Q: What does GGA-PBE give for monoclinic GeSi₃ (space group P2₁/m, monoclinic) (at 3 GPa) (remark: without LO-TO splitting)?
A: The top optical phonon is 505 cm-1.
In the lab, Si0.75Ge0.25 (diamond-type random alloy, Fd-3m) shows a highest zone-centre phonon of 502 cm⁻¹ (film, 300 K, Raman scattering).

Q: What does GGA-PBEsol give for cubic Al₂Mg (space group Fd3̄m, cubic) (+1.5% biaxial strain in the (001) plane) (remark: without LO-TO splitting)?
A: The top optical phonon is 429 cm-1.

Task: estimate the GGA-PBE result for Zn2SSe (space group P63mc) (+3% biaxial strain in the (0001) plane) (remark: without LO-TO splitting).
Answer: top optical phonon 310 cm-1

Task: estimate the PBEsol+D3 result for RbMg2AsSe (space group I-4m2) (remark: without LO-TO splitting).
Answer: top optical phonon 325 cm-1

Task: estimate the MACE-MPA-0 (machine-learned potential) result for rhombohedral RuBiO₃ (space group R3m, rhombohedral) (remark: without LO-TO splitting).
Answer: top optical phonon 552 cm-1

Task: estimate the GGA-PBEsol result for trigonal Zn₂CdS₂Se (space group P3m1, trigonal) (remark: without LO-TO splitting).
Answer: top optical phonon 333 cm-1

Task: estimate the GGA-PBEsol result for monoclinic Al₃In₅P₄As₄ (space group Cm, monoclinic) (remark: without LO-TO splitting).
Answer: top optical phonon 402 cm-1

Q: What does SevenNet-0 (machine-learned potential) give for trigonal NbSiC₂ (space group P3m1, trigonal) (remark: without LO-TO splitting)?
A: The top optical phonon is 800 cm-1.

Task: estimate the GFN1-xTB (tight binding) result for an ultrathin sheet of NbS₂ (remark: without LO-TO splitting).
Answer: top optical phonon 349 cm-1

Task: estimate the WC result for hexagonal NiSe (space group P6₃/mmc, hexagonal) (at 3 GPa) (remark: without LO-TO splitting).
Answer: top optical phonon 219 cm-1

Q: What does GFN1-xTB (tight binding) give for trigonal SnSi₅C₆ (space group P31m, trigonal) (remark: without LO-TO splitting)?
A: The top optical phonon is 805 cm-1.

Task: estimate the PBE+D3(BJ) result for trigonal Ga₃InSe₂S₂ (space group P3m1, trigonal) (remark: without LO-TO splitting).
Answer: top optical phonon 320 cm-1

Q: What does GGA-PBE give for Li2PbNAs (space group P4/mmm) (-0.5% biaxial strain in the (001) plane) (remark: without LO-TO splitting)?
A: The top optical phonon is 526 cm-1.

Q: What does EAM (force field) give for TaCu (space group R-3m) (remark: without LO-TO splitting)?
A: The top optical phonon is 237 cm-1.

Q: What does PET-MAD-S 1.6 (machine-learned potential) give for tetragonal GeSi₄C₅ (space group I4̄, tetragonal) (remark: without LO-TO splitting)?
A: The top optical phonon is 830 cm-1.

Q: What does PET-OMat-S (machine-learned potential) give for monoclinic Nb₂Ta₃C₅ (space group C2/m, monoclinic) (remark: without LO-TO splitting)?
A: The top optical phonon is 598 cm-1.